Simulation summary

Ga3AlN4 (space group Cm) (+1% biaxial strain in the (001) plane) was studied in PBE0@PBE, where its calculated lowest direct bandgap equals 3.833 eV. In the lab, Ga3AlN4 (alloy, P63mc) shows a band gap of 3.95 eV (film, 106 nm, 300 K, spectroscopic ellipsometry).
A sheet of HfSSe was studied in TPSS, where its ionisation energy equals 5.8 eV.
Within GGA-PBE, C15 Au₂Pb is found to have a calculated density of 14.93 g/cm³, a mean nearest-neighbour distance of 3.035 Å, an a-axis length of 8.117 Å and an avg. NN distance at the Pb site (16 neighbors) of 3.402 Å. When it is measured, a = 7.911 Å (cubic Laves, 298 K, powder X-ray diffraction).
intermetallic Li₂NdMnCu (space group P4/nmm) was studied in GGA-PBE (remark: 4f levels left out), where its calculated band gap on the k-point mesh, which may exceed the true gap (0 if below 0.1 eV) equals 0.00 eV.